Simulation summary

[r²SCAN] cubic columbium carbide: lattice constant a = 4.481 Å [measured: a = 4.47 Å (fcc, 298 K)]
[r²SCAN+D3(BJ)] W2SSe3 (Pmn21): lattice constant a = 3.266 Å, lattice constant b = 12.96 Å, lattice constant c = 5.650 Å
[GGA-PBEsol] rock-salt rubidium bromide: lattice constant a = 6.814 Å [measured: a = 6.889 Å (fcc, 298 K)]
[r²SCAN] defect chalcopyrite zinc aluminum selenide: lattice constant a = 5.572 Å, lattice constant c = 10.90 Å [measured: a = 5.503, c = 10.9 Å (defect chalcopyrite, 298 K)]
[GGA-PBEsol] orthorhombic BC2N (Pmm2, no. 25): lattice constant a = 2.525 Å, lattice constant b = 2.550 Å, lattice constant c = 3.627 Å
[rev-vdW-DF2] hexagonal ordered W0.75Mo0.25Se2 (P-6m2, no. 187), chromium incorporated on the tungsten sublattice (CrW) (site 2 of 2), 1 of 9 replaced (remark: doubtful): lattice constant a = 3.296 Å, lattice constant c = 26.08 Å, mean distance from the doped site to its 6 nearest neighbours = 2.464 Å, change in volume per atom = -0.667 %
[GGA-PBE] cubic tin(IV) oxide (Pa-3, no. 205): lattice constant a = 5.170 Å, density = 7.243 g/cm³, mean distance to the nearest neighbour = 2.111 Å, mean distance from Sn to its 6 nearest neighbours = 2.111 Å [measured: SnO2 (tetragonal, P42/mnm): density = 7 g/cm³]
[GGA-PBE] trigonal GeSiCSn (P3m1, no. 156): lattice constant a = 3.750 Å, lattice constant c = 6.243 Å, density = 5.055 g/cm³, mean distance to the nearest neighbour = 2.120 Å, shortest distance between two atoms = 1.920 Å
[GGA-PBE] rhombohedral lithium gallium ditelluride (LiGaTe2) (R3m, no. 160): lattice constant a = 4.411 Å, lattice constant c = 21.82 Å
[GGA-PBE] boron monoarsenide (BAs), aluminum incorporated on the boron sublattice (AlB) in a sheet, 1 of 16 replaced: lattice constant a = 3.389 Å, height between the outermost atoms = 2.047 Å, mean distance from the doped site to its 3 nearest neighbours = 2.361 Å, change in area per atom = -0.168 %
[GGA-PBEsol] orthorhombic lithium chloride (LiCl) (Immm, no. 71), zinc incorporated on the lithium sublattice (ZnLi), (110)-oriented, in-plane biaxial strain of +1.5%, 1 of 27 sites doped: lattice constant a = 3.582 Å, lattice constant b = 3.632 Å, lattice constant c = 5.137 Å, mean distance from the doped site to its 6 nearest neighbours = 2.679 Å, change in volume per atom = 0.795 %
[rev-vdW-DF2] monoclinic Ge4SSe2Te (Pm, no. 6): lattice constant a = 4.458 Å, lattice constant b = 3.915 Å, lattice constant c = 11.08 Å
[GGA-PBEsol] monoclinic ordered Si0.5Ge0.5 (P21/m, no. 11), arsenic incorporated on the germanium sublattice (AsGe) (next to 3 Ge and 1 Si), +2% (001) biaxial strain ({110} of the parent cubic lattice), 1 out of 16 replaced: lattice constant a = 5.644 Å, lattice constant b = 4.002 Å, lattice constant c = 7.756 Å, mean distance from the doped site to its 4 nearest neighbours = 2.497 Å, change in volume per atom = -0.208 %
[r²SCAN] tetragonal VTa2C3 (I4/mmm, no. 139), scandium incorporated on the tantalum sublattice (Sc_Ta), x_Sc = 25%: lattice constant a = 3.114 Å, lattice constant c = 13.18 Å, mean distance from the doped site to its 6 nearest neighbours = 2.218 Å, change in volume per atom = 0.626 %
[GGA-PBE] orthorhombic AgNa2Sb (Cmcm, no. 63): lattice constant a = 9.336 Å, lattice constant b = 7.891 Å, lattice constant c = 5.843 Å [measured: a = 9.29 Å (on the paper's own axes)]
[PBE+D3(BJ)] hexagonal ordered In0.5Ga0.5Te (P-6m2, no. 187), chlorine incorporated on the tellurium sublattice (ClTe) (next to 3 Ga), 1 of 16 replaced: lattice constant a = 4.213 Å, lattice constant c = 16.90 Å, mean distance from the doped site to its 3 nearest neighbours = 2.669 Å, change in volume per atom = 0.071 %
[r²SCAN] CuAu-ordered GaP0.5As0.5 (P-4m2, no. 115), silicon incorporated on the arsenic sublattice (SiAs), 1 of 8 replaced: lattice constant a = 3.924 Å, lattice constant c = 5.561 Å, mean distance from the doped site to its 4 nearest neighbours = 2.372 Å, change in volume per atom = -0.226 %
[GGA-PBEsol] rhombohedral Tl3SbS3 (R3m, no. 160): lattice constant a = 9.374 Å, lattice constant c = 7.368 Å [measured: a = 9.519, c = 7.364 Å (diffraction)]
[GGA-PBEsol] GeSiC2 (R3m): lattice constant a = 3.155 Å, lattice constant c = 15.46 Å, density = 4.662 g/cm³, mean distance to the nearest neighbour = 1.905 Å, mean distance from Ge to its 4 nearest neighbours = 1.958 Å
[r²SCAN] ZnCd2Se2Te (P3m1): lattice constant a = 4.334 Å, lattice constant c = 10.61 Å, density = 5.539 g/cm³, mean distance to the nearest neighbour = 2.587 Å, shortest distance between two atoms = 2.449 Å
[GGA-PBEsol] tetragonal In2CuAgTe4 (I-4, no. 82), titanium incorporated on the indium sublattice (TiIn) (site 1 of 2), 1 of 8 replaced: lattice constant a = 6.293 Å, lattice constant c = 12.56 Å, mean distance from the doped site to its 4 nearest neighbours = 2.672 Å, change in volume per atom = -0.867 %
[GGA-PBEsol] GeSiO4 (Cmmm), N substituting for O (next to 2 Ge and 1 Si), under -1% of biaxial strain in the (001) plane ({001} on the underlying tetragonal axes), 12.5% N: lattice constant a = 6.001 Å, lattice constant b = 6.067 Å, lattice constant c = 2.826 Å, mean distance from the doped site to its 3 nearest neighbours = 1.849 Å, change in volume per atom = 0.869 %
[DFT-LDA] monoclinic Nb4Ta2C3 (Cm, no. 8): lattice constant a = 11.18 Å, lattice constant b = 3.088 Å, lattice constant c = 7.263 Å
[rVV10] trigonal Mo3WSe4Te4 (P3m1, no. 156): lattice constant a = 3.473 Å, lattice constant c = 27.41 Å
[GGA-PBE] orthorhombic Ru2WZr3Si3 (Amm2, no. 38): lattice constant a = 3.537 Å, lattice constant b = 11.88 Å, lattice constant c = 6.966 Å, density = 8.438 g/cm³, mean distance to the nearest neighbour = 2.589 Å, mean distance from Ru to its 12 nearest neighbours = 2.851 Å
[GGA-PBEsol] dibismuth tritelluride (Bi2Te3), 2D form: lattice constant a = 4.337 Å, height between the outermost atoms = 7.507 Å
[DFT-LDA] orthorhombic WTi (Cmmm, no. 65), hafnium incorporated on the titanium sublattice (HfTi), x_Hf = 12.5%: lattice constant a = 3.128 Å, lattice constant b = 4.514 Å, lattice constant c = 4.397 Å, mean distance from the doped site to its 8 nearest neighbours = 2.759 Å, change in volume per atom = 1.633 %
[rev-vdW-DF2] trigonal HfWSTe3 (P3m1, no. 156), tantalum incorporated on the hafnium sublattice (TaHf), 1 of 4 replaced: lattice constant a = 3.575 Å, mean distance from the doped site to its 3 nearest neighbours = 2.515 Å, change in volume per atom = -1.449 %
[DFT-LDA] trigonal ordered In0.5Al0.5N (P3m1, no. 156): lattice constant a = 3.277 Å, lattice constant c = 5.402 Å, density = 5.614 g/cm³, mean distance to the nearest neighbour = 1.938 Å, mean distance from Al to its 4 nearest neighbours = 1.940 Å
[GGA-PBE] monoclinic CuAuNi2Fe2 (Pm, no. 6), zinc incorporated on the gold sublattice (ZnAu), x_Zn = 25%: lattice constant a = 4.468 Å, lattice constant b = 2.614 Å, lattice constant c = 6.412 Å, mean distance from the doped site to its 12 nearest neighbours = 2.618 Å, change in volume per atom = -1.868 %
[GGA-PBE] tetragonal CoSbO4 (I-4m2, no. 119): lattice constant a = 3.919 Å, lattice constant c = 9.340 Å, density = 5.663 g/cm³, mean distance to the nearest neighbour = 1.944 Å, shortest distance between two atoms = 1.896 Å
[r²SCAN] monoclinic W2Ta2GeSi7 (Cm, no. 8), arsenic incorporated on the germanium sublattice (AsGe), 1 of 4 replaced: lattice constant a = 7.986 Å, lattice constant b = 4.616 Å, lattice constant c = 9.204 Å, mean distance from the doped site to its 10 nearest neighbours = 2.683 Å, change in volume per atom = 0.020 %